DFT results

Within PBEsol, HgYCsS<sub>3</sub> in Cmcm is found to have a mean electron mass of 0.31 electron masses.
When SrTiO3 (I4/mcm) is measured, the band gap is 3.2 eV (single crystal, 4.2 K, spectroscopic ellipsometry). Within HSE06, tetragonal STO in I4/mcm is found to have a theoretical band gap of 3.35 eV.
Within PBEsol, a neutral tantalum vacancy in VTa<sub>2</sub>C<sub>3</sub> in I4/mmm (30-atom supercell, referenced to the pure elements) is found to have a defect formation energy of 4.97 eV.
Within PBE+D3(BJ), a (110) film of Ge2N2O (about 9 Å thick) is found to have an electron affinity of 5.12 eV.
Within PBE+D3(BJ), Ta substituting for Mo in NbMoSe4 in P-6m2 (1 in 4) is found to have a lattice constant a of 3.377 Å, a lattice constant c of 12.22 Å, a mean distance from the doped site to its 6 nearest neighbours of 2.571 Å and a change in volume per atom of 0.544 %.
Within r2SCAN, a 2D sheet of α-platinum(IV) oxide in P-3m1 (layer count 5) is found to have an ionization potential of 7.31 eV.
Within PBEsol, ordered Ba<sub>0.5</sub>Ca<sub>0.5</sub> in Pm-3m is found to have a volume of 49.5 Å³ per atom.
Within r2SCAN, the (010) surface of Pb4SSeTe2 in C2/m (4.4 Å film) (remark: doubtful: it includes the strain energy of another functional's geometry) is found to have a surface energy of 0.22 J/m².